Simulation summary

AlGa$_{2}$P$_{2}$As in P3m1, trigonal / GW (G0W0@PBE) / theoretical lowest direct bandgap: 1.700 eV
AuRb in Pm-3m, cubic, +2.25% biaxial strain in (001), no Poisson relaxation / HSE06@PBE / theoretical E$_{g}$: 0.58 eV
ZnPbSeTe in P3m1, trigonal / GLLB-SC / theoretical lowest direct bandgap: 1.647 eV
orthorhombic BeSiN$_{2}$ / DFT-PBE / relative energy E$_{rel}$ (reference: P-6m2 structure): -1086 meV/atom
BiHfLaKO$_{6}$ in F-43m, cubic / MACE-MPA-0 (machine-learned potential) / formation energy from the elements: -2.49 eV/atom
VHfO$_{2}$S$_{2}$ in Cmmm, orthorhombic, pressure: 16 GPa / DFT-PBEsol / cell volume per atom: 13.4 Å^3/atom
simple cubic As / r2SCAN+rVV10 / cell volume per atom: 19.7 Å^3/atom [experiment: As (R-3m): volume = 21.52 Å³/atom (299 K, diffraction)]
CdSnAsBi in R3m, rhombohedral, using the CdSnSbBi cell parameters / DFT-PBE / mean NN distance: 2.785 Å / mean As-site bond distance (CN = 4): 2.742 Å
W4Mo3N7 in P-6m2, P-6m2 order with 7% unlike pairs / DFT (r2SCAN) / D$_{calc}$: 13.04 g cm⁻³ / mean NN distance: 2.178 Å / lattice parameter a: 2.863 Å / unit-cell edge length c: 20.12 Å
AlH3 in R-3c / HSE06@PBE / theoretical E$_{g}$: 3.25 eV [experiment: optical gap = 3.72 eV (powder, UV-vis diffuse reflectance absorption edge)]
ordered In$_{0.5}$Ga$_{0.5}$N in P3m1, trigonal / HSE06@PBE / theoretical lowest direct bandgap: 1.358 eV [experiment: In0.5Ga0.5N (alloy, wurtzite, P63mc): band gap = 1.75 eV (film, 295 K, optical absorption)]
VCl$_{3}$, 2D sheet, under an in-plane biaxial strain of +2.4% / BLYP / magnetic moment: 0.50 Bohr magnetons per atom
ordered In$_{0.5}$Ga$_{0.5}$As$_{0.75}$Sb$_{0.25}$ in R3m, rhombohedral / WC / cell volume per atom: 27.5 Å^3/atom
zinc-blende CuCl in F-43m, cubic / PBE+U / theoretical E$_{g}$: 1.70 eV [experiment: band gap = 3.5 eV (direct)]
ScAl3O6 in R3 / DFT-PBEsol / modulus of rigidity (Hill average): 120.0 GPa / Hill Young's modulus E$_{H}$: 304.4 GPa / elastic modulus C$_{11}$: 411.6 GPa / elastic modulus C$_{12}$: 172.0 GPa / elastic modulus C$_{13}$: 115.9 GPa
Ni$_{2}$FeMnP$_{2}$ in Pmn2$_{1}$, orthorhombic, under uniaxial strain of -2% in the [100] direction / PET-OMat-S (machine-learned potential) / cell volume per atom: 11.1 Å^3/atom
Co$_{7}$Ge$_{2}$Si$_{2}$ in P3m1, trigonal, biaxial ε$_{∥}$ = +1%, (10-10) plane / DFT (LDA) / unit-cell edge length c: 9.734 Å / D$_{calc}$: 8.267 g cm⁻³ / mean NN distance: 2.261 Å / min. Si–1NN distance: 2.207 Å / distance from silicon to the furthest atom in its first coordination sphere: 2.592 Å / lattice strain perpendicular to the (10-10) planes: -0.929 %
ordered ZnS$_{0.5}$Se$_{0.5}$ in P3m1, trigonal, under uniaxial strain of -1.5% in the [11-20] direction / Stillinger-Weber (force field) / cell volume per atom: 21.3 Å^3/atom
TiBaO$_{3}$ in Amm2, orthorhombic, biaxial ε$_{∥}$ = +2.4%, (001) plane / DFT (LDA) / strain energy E$_{s}$: 16.03 meV/atom / ⟨σ$_{∥}$⟩ (tension positive): 8.300 GPa
ordered Cd$_{0.5}$Zn$_{0.5}$S in P3m1, trigonal, using the CdZnSe$_{2}$ cell parameters / rev-vdW-DF2 / theoretical E$_{g}$: 0.77 eV
Pb2Bi in P6/mmm / DFT-PBEsol / elastic modulus C$_{11}$: 66.90 GPa / elastic modulus C$_{12}$: 62.19 GPa / elastic modulus C$_{13}$: 29.36 GPa / elastic modulus C$_{33}$: 81.76 GPa / elastic modulus C$_{44}$: -11.45 GPa
LaCsCl$_{4}$ in R-3m, rhombohedral, pressure: 1.5 GPa / DFT-PBEsol (remark: without LO-TO splitting) / ω$_{max}$(Γ): 253 1/cm
body-centered tetragonal ZnO, pressure: 6 GPa / GW (G0W0@PBEsol) / theoretical lowest direct bandgap: 2.080 eV [experiment: ZnO (wurtzite, P63mc) at ambient pressure: band gap = 3.37 eV]
Al$_{5}$Ag$_{2}$Co in P-3m1, trigonal, under uniaxial strain of +1.6% in the [0001] direction / DFT-PBE / density of states within about 0.2 eV of the Fermi energy: 0.433 states/eV per atom / spin polarization P close to the Fermi level: -3.55 % / maximum atom-resolved spin moment: 0.674 μB / strain energy E$_{s}$: 1.645 meV/atom / uniaxial tensile stress (negative in compression): 2.065 GPa